Calculated properties

Calculations on AlB3P2Sb2 (Cmm2) (at 12 GPa) with DFT (PBEsol) yield a volume of 15.2 Å³/atom. With r2SCAN meta-GGA, we obtain for Zn4Au4Y2CaSr (C2/m) (+2.4% biaxial strain in the (001) plane) a volume of 22.8 Å³/atom. Calculations on Mg4SeTe3 (Pmn21) with DFT (PBEsol) yield a volume of 31.4 Å³/atom. With HSE06 hybrid DFT, we obtain for Ca2As (I4/mmm) a volume of 27.6 Å³/atom. With DFT (PBEsol), we obtain for Zn2CdTe3 (P31m) a volume of 29.9 Å³/atom. With rigid-ion Morse (force field), we obtain for triclinic CaGe2O5 (+2% biaxial strain in the (100) plane) a volume of 12.2 Å³/atom. In the lab, unstrained CaGe2O5 (P-1) shows a volume of 11.35 Å³/atom (diffraction). Calculations on AlZrZn2 (Amm2) with DFT-LDA yield a volume of 16.1 Å³/atom. With HSE06+D3(BJ), we obtain for Si3GeS4Se4 (P1) a volume of 24.0 Å³/atom. With MS1, we obtain for Sc4Bi2AsTe (Cmmm) a volume of 25.1 Å³/atom. With rigid-ion Morse (force field), we obtain for MgCaO2 (Pmmn) (+1.6% biaxial strain in the (001) plane) a volume of 11.9 Å³/atom. Calculations on 3R graphite (C) (at 2 GPa) with vdW-DF-cx yield a volume of 8.2 Å³/atom. When C (R-3m) at ambient pressure is measured, the volume is 8.74 Å³/atom (diffraction). Calculations on ScLiS2 (P-3m1) with r2SCAN meta-GGA yield a volume of 18.0 Å³/atom. With DFT-LDA, we obtain for Sn3ZrTe8 (P2/m) a volume of 30.1 Å³/atom. With DFT (PBEsol), we obtain for V4C2SSe (P-6m2) a volume of 11.4 Å³/atom. With optB88-vdW, we obtain for TiRb2Br4Cl2 (I4/mmm) a volume of 30.3 Å³/atom. Calculations on CoTa2 (I4/mcm) with SevenNet-l3i5 (machine-learned potential) yield a volume of 15.6 Å³/atom. When it is measured, the volume is 15.49 Å³/atom (diffraction). Calculations on ZrAuIn (P63mc) with SevenNet-l3i5 (machine-learned potential) yield a volume of 21.6 Å³/atom. Calculations on Al6N5P (P31m) (-1.2% biaxial strain in the (0001) plane) with r2SCAN meta-GGA yield a volume of 11.5 Å³/atom. Calculations on Ir2Ti2La (Fmmm) with HSE06 hybrid DFT yield a volume of 19.9 Å³/atom. Calculations on Sc2S3 (Fddd) with r2SCAN meta-GGA yield a volume of 21.4 Å³/atom. With r²SCAN+D3(BJ), we obtain for SnO2 (P-3m1) a volume of 13.3 Å³/atom. When SnO2 (P42/mnm) is measured, the volume is 11.92 Å³/atom (diffraction). Calculations on Ga2AlBP4 (Amm2) (-3% uniaxial strain along [010]) with MACE-MPA-0 (machine-learned potential) yield a volume of 18.2 Å³/atom. Calculations on VW3 (Fm-3m) with DFT (PBEsol) yield a volume of 15.0 Å³/atom. With MS1, we obtain for SnCa2GeS4 (P2/m) a volume of 23.5 Å³/atom.